Crystal, Symmetry, Method, Result, lab value
tetragonal MgGa2Sn2, P4/mbm, DFT-r2SCAN, Ga 4s orbital occupancy per atom 1.3; occupied Ga 4s band center relative to the Fermi level -6.00 eV; Ga 4p orbital occupancy per atom 2.3; occupied Ga 4p band center relative to the Fermi level -3.89 eV; Sn 5s orbital occupancy per atom 1.6; occupied Sn 5s band center relative to the Fermi level -6.62 eV, -
monoclinic Y3Sc4S8, C2/m, DFT-r2SCAN, ε1 at 633 nm -1.4; imaginary permittivity ε″ at 633 nm 1.5, -
CuVO3F, P-1, r²SCAN+U, shortest V–O distance 1.62 Å; shortest Cu–O distance 1.90 Å; shortest Cu–F distance 1.94 Å, -
Sr3SiAs4, Pnma, r²SCAN+rVV10, density of states effective mass for electrons 3.0 m_0; effective density of states for electrons at T = 300 K 1.3e+20 per cm³; gap to the next-higher conduction band 0.00 eV; valence-band hole effective mass 0.54 m_0; DOS effective mass m*_DOS (holes) 1.2 m_0; NV (300 K) 3.4e+19 per cm³, -
orthorhombic potassium silver trifluoride (KAgF3), Pnma, DFT-r2SCAN, shortest Ag–F distance 2.08 Å; shortest K–F distance 2.69 Å, -
triclinic Ag5CdCl12, P-1, r²SCAN+rVV10, mean Bader atomic volume of silver 17.0 Å3; mean Bader atomic volume of cadmium 15.9 Å3; mean Bader atomic volume of chlorine 27.7 Å3, -
orthorhombic Ca7Rh20B14, Fmmm, DFT-r2SCAN, atomic volume 13.2 Å³ per atom, volume 13.16 Å³/atom (diffraction)
hexagonal CaCdGe, P-62m, DFT-r2SCAN, Cd 4d orbital occupancy per atom 10; occupied Cd 4d band center relative to the Fermi level -9.59 eV; Ge 4s orbital occupancy per atom 1.7; occupied Ge 4s band center relative to the Fermi level -8.57 eV; Ge 4p orbital occupancy per atom 4.2; occupied Ge 4p band center relative to the Fermi level -2.32 eV, -
Fr3Na(O2)4, I-42m, r²SCAN shifted to the HSE06 gap, "computed absorption onset relative to the band gap 0.04 eV; direct optical absorption onset E_onset at 10 μm⁻¹ 7.06 eV; direct contribution to the absorption coefficient at 589 nm 0.00 per μm; ideal solar cell efficiency η (thickness L = 0.5 μm, direct absorption) 7.7 %", -
hexagonal La3RuAl3Ge2, P-62m, DFT-r2SCAN, principal EFG component Vzz at the Ge site -11.8 ×10²¹ V/m²; EFG asymmetry parameter η at the Ge site 0.00; Ge quadrupolar coupling magnitude 55.9 MHz; highest nuclear quadrupole resonance frequency of germanium 9.31 MHz, -
hexagonal Lu3Mn3Ga2Si, P-62m, DFT-r2SCAN, atomic volume 18.8 Å³ per atom, volume 18.78 Å³/atom (diffraction)
tetragonal Er2Os3Ga10, P4/mbm, DFT-r2SCAN, L* (CIELAB colour) 74; color coordinate a* 0.00; b* 0.00; C* (CIELAB color) 1, -
La6Te3SeS2, C2/m, r²SCAN+rVV10, G 33.9 GPa; elastic modulus 87.5 GPa; Poisson's ratio 0.29; theoretical density 6.30 g/cc; incompressibility K 69.3 GPa; A^U 2.7, -
CuAu-ordered copper aluminium diselenide, P-4m2, r²SCAN + SOC, Eg (r2SCAN+SOC) 1.51 eV, CuAlSe2 (I-42d): band gap 2.67 eV (direct)
tellurite (tellurium(IV) oxide), -, r²SCAN+rVV10 shifted to the HSE06 gap, "direct optical absorption onset E_onset at 1 μm⁻¹ 3.56 eV; computed absorption onset relative to the band gap 0.27 eV; direct optical absorption onset E_onset at 10 μm⁻¹ 4.18 eV; direct contribution to the absorption coefficient at 589 nm 0.00 per μm; ideal solar cell efficiency η (thickness L = 0.5 μm, direct absorption) 1.0 %", -
monoclinic CdPdCl4, P21/c, r²SCAN + SOC, spin-orbit-induced spin splitting in the valence band 0.00 meV; k-linear spin-splitting coefficient of the valence band 0.00 eV Å; CB spin splitting 0.00 meV; conduction-band spin-splitting coefficient α 0.00 eV Å, -